| crystal | space group | system | functional | volume [Å³ per atom] | expt. |
|---|---|---|---|---|---|
| ordered Si0.5Ge0.5O2 | #1 | at 4 gigapascals | DFT (PBEsol) | 11.8 | - |
| TaRu5Si4 | P4/mmm | -0.75% biaxial strain in the (110) plane | hybrid DFT (HSE06) | 12.8 | - |
| ordered Mg0.25Zn0.75O | #215 | at 2 gigapascals | DFT (r2SCAN) | 11.7 | - |
| Mn2AlB2 MAB phase | Cmmm | +1% uniaxial strain along [100] | hybrid DFT (HSE06) | 8.8 | unstrained Mn2AlB2 (Cmmm): volume = 9.35 Å³/atom (diffraction) |
| Na7NbO6 | R3 | - | DFT (r2SCAN) | 12.9 | - |
| Rb2WO2F4 | C2/m | - | vdW-DF2 | 17.6 | - |
| RbBa2TaO5 | #71 | (010) in-plane biaxial strain of +0.8% | r2SCAN+D3(BJ) | 17.8 | - |
| TaVWRu | #99 | -4.5% [110] uniaxial strain | PET-MAD-S 1.6 (machine-learned potential) | 14.9 | - |
| Ag2MgGeTe4 | #82 | - | mBEEF | 31.7 | - |
| PdAu2Sn4 | #166 | +1% [0001] uniaxial strain | DFT (r2SCAN) | 23.1 | - |
| MnGe4 | #229 | - | PET-OMat-S (machine-learned potential) | 18.4 | - |
| CaCuAl6 | #123 | - | LAK | 18.8 | - |
| KTlLi4Nb2S8 | #6 | - | DFT (PBEsol) | 26.5 | - |
| ZnCN2 | I-42d | - | DFT (PBEsol) | 13.0 | volume = 13.16 Å³/atom (293 K, diffraction) |
| PtGaSi | #129 | - | DFT (PBEsol) | 16.6 | - |
| Pt3Rh | #65 | - | r2SCAN-L | 15.3 | - |